* Sr4CuCoN4 (C2/m), (001) plane strained biaxially by +1%: DFT-PBEsol volume 17.9 Å³ per atom
* D022-TiGa3 (I4/mmm): MACE-MPA-0 (machine-learned potential) volume 15.6 Å³ per atom; vs measured: volume = 15.75 Å³/atom (diffraction)
* Ag3Cd (Pnnm), (100) plane strained biaxially by +1%: PET-OMat-S (machine-learned potential) volume 18.8 Å³ per atom
* Nb (Im-3m): SCAN volume 18.1 Å³ per atom; vs measured: volume = 18.07 Å³/atom (diffraction)
* SmCo2Ge2 (I4/mmm): DFT-PBEsol volume 15.9 Å³ per atom
* BaSrTi2O6 (P4mm), (001) plane strained biaxially by +1.5%: rSCAN volume 12.6 Å³ per atom
* Ca3Sr (Pm-3m): MACE-MPA-0 (machine-learned potential) volume 45.4 Å³ per atom
* Pt2GeSi (P4/mmm), under an applied pressure of 8 GPa: rSCAN volume 14.7 Å³ per atom
* Ni2InSb (Pmn2_1): CHGNet 0.3.0 (machine-learned potential) volume 16.9 Å³ per atom
* LaSc2S4I (P4/mmm): DFT (LDA) volume 29.0 Å³ per atom
* InGaAl2N4 (Ama2): PET-OMat-S (machine-learned potential) volume 12.1 Å³ per atom
* Co3Ni3Sn4TeS3 (Cm), -0.8% [010] uniaxial strain: DFT-PBE volume 16.9 Å³ per atom
* NbMo3N4 (P2/m): DFT (r2SCAN) volume 10.2 Å³ per atom
* Li5NCl2 (R-3m), -1.5% [1-100] uniaxial strain: DFT (r2SCAN) volume 13.4 Å³ per atom
* AlB2-type TaB2 (P6/mmm): DFT (LDA) volume 8.8 Å³ per atom; vs measured: volume = 8.81 Å³/atom (diffraction)
* TiHf (Pmm2), +1% uniaxial strain along [100]: PET-OMat-S (machine-learned potential) volume 19.9 Å³ per atom